Calculated properties

According to HSE06 with spin-orbit coupling, BaV2O5(SeO3) [Pnma] (on the r2SCAN structure) has a computed Eg (direct) of 3.32 eV. In the lab, it shows a band gap of 2.13 eV (powder, UV-vis diffuse reflectance).